DFT results

Compound, Space group, experimental value, Theory, Remark, Formation energy [eV per atom]
Sc2Tl, P6_3/mmc, -, AM05, -, -0.32
ordered PbS0.5Te0.5, P3m1, -, PET-MAD-S 1.6 (machine-learned potential), -, -0.54
MnMg2In, Fm-3m, -, PW91, -, 0.16
Ge7Si5, P3m1, -, SevenNet-l3i5 (machine-learned potential), -, 0.03
ordered Zr0.5Ti0.5TaSi, Amm2, -, GGA-PBEsol, doubtful: it includes the strain energy of another functional's geometry, -0.29
KLaRu2O6, Imm2, -, optB88-vdW, doubtful: it includes the strain energy of another functional's geometry, -2.04
Pr2Fe3Ga9, Cmcm, -, GGA-PBE, -, -0.34
tetragonal YOF, -, "YOF (R-3m): formation enthalpy -1235 kJ/mol (powder, 298 K, oxide melt drop solution calorimetry)", WC, doubtful: it includes the strain energy of another functional's geometry, -3.95
InAl3O6, Cm, -, SevenNet-0 (machine-learned potential), -, -2.63
MgSnP2, Ima2, -, LAK, doubtful: it includes the strain energy of another functional's geometry, 0.03
Ru2PtCoAl2, P4mm, -, SevenNet-0 (machine-learned potential), -, -0.49
FeZn3Ni3Ge, P4mm, -, PBE+rVV10L, doubtful: it includes the strain energy of another functional's geometry, -0.07
BiGaS2Te, Imm2, -, DFT-LDA, doubtful: it includes the strain energy of another functional's geometry, -0.26
Pb2F3Cl, R3m, -, GGA-PBEsol, -, -2.03
CaPbTi2O6, P4/mmm, -, SevenNet-0+D3(BJ) (machine-learned potential), -, -2.80
SrAl2TiO6, P4/mmm, -, GGA-PBEsol, -, -2.70
Co2NiCu, P-6m2, -, MACE-MPA-0 (machine-learned potential), -, 0.07
BaLu2Hf, P-6m2, -, GGA-PBEsol, -, 0.24
Pb2NbSnO6, P4/mmm, -, GGA-PBEsol, -, -1.74
ordered Na0.5Li0.5Ga4, C2/m, -, r²SCAN, -, -0.17
BiTe3, R3m, -, r²SCAN, doubtful: it includes the strain energy of another functional's geometry, 0.08
NiFe, Pm-3m, -, PW91, doubtful: it includes the strain energy of another functional's geometry, 0.14
RhCuAl2, P4/mmm, -, PET-OMat-S (machine-learned potential), -, -0.64
Mn5S8, C2/m, -, TPSS, doubtful: it includes the strain energy of another functional's geometry, -0.54